Calculated properties

Compound  Symmetry  Case  Functional  Remark  Calculated E_gap [eV]  measured
Ba4SbSe2Br  I4/mmm  -  HISS  -  1.28  -
ordered Mg0.5Cd0.25Zn0.25O  No. 160  +1% strain applied along the [0001] axis  DFT-HSE06  -  3.00  -
Hg4ZnMgSe4Te2  No. 8  -  TASK  -  0.81  -
Ti2S4Br3Cl  P1  -  HSE06+D3(BJ)  -  1.80  -
InPtZrLi  No. 216  (001) biaxial strain, ε∥ = +2%, ε⊥ = 0  DFT-HSE06  -  1.31  -
Ga2MgGeN4  No. 121  -  GLLB-SC  -  3.69  -
NbCd2YO6  No. 146  -  DD-r2SCANH  -  4.89  -
Ti2PtS3Se3  No. 156  lattice parameters set to PtZr2S3Se3 values  DFT-r2SCAN  -  0.23  -
chalcopyrite InCuS2  -  ε_biax = -1% in the (100) plane  DFT-HSE06  -  1.30  unstrained InCuS2 (chalcopyrite, I-42d): band gap = 1.5 eV
RuNbZrC  No. 186  -  DFT-PBEsol  -  0.00  -
CuRu2  No. 155  -  DFT-PBEsol  -  0.00  -
rock-salt SnTe  No. 225  ε_biax = -1% in the (111) plane  PBEsol+SOC  doubtful: so small a gap may close between the k-points  0.05  unstrained SnTe (rock-salt, Fm-3m): band gap = 0.3 eV (0 K, direct)
Au2SbAsS4  No. 1  ε_biax = -2% in the (010) plane  DFT-r2SCAN  -  1.22  -
In2ScYN4  No. 10  (001) biaxial strain, ε∥ = +2.4%, ε⊥ = 0  DFT-HSE06  -  2.41  -
RuAsO4  I41md  -  HISS  -  0.00  -
NiRuV  No. 187  -  HISS  -  0.00  -
SnMgPb2Te4  No. 160  ε_biax = -2% in the (11-20) plane  DFT-HSE06  -  0.53  -
BiNaTe2  No. 160  lattice parameters set to InBiTe2 values  DFT-HSE06  -  1.42  -
Cd2Be2STe3  P3m1  -  DFT-HSE06  -  1.23  -
Pb2SeTe  P4/nmm  +2.4% biaxial strain in the (001) plane, other dimensions held  DFT-HSE06  -  0.96  unstrained PbSe0.5Te0.5 (alloy, Fm-3m): band gap = 0.3 eV (300 K, optical gap)
MgH4O2I2  No. 12  -  DD-r2SCANH  -  6.44  -
ordered WSe0.75S0.25Te  No. 8  -  HSE06+D3(BJ)  -  1.23  -
ordered Na1.5Li0.5Te  No. 115  -  r2SCAN0  -  4.04  -
La3Ba  No. 123  -  DFT-PBEsol  -  0.00  -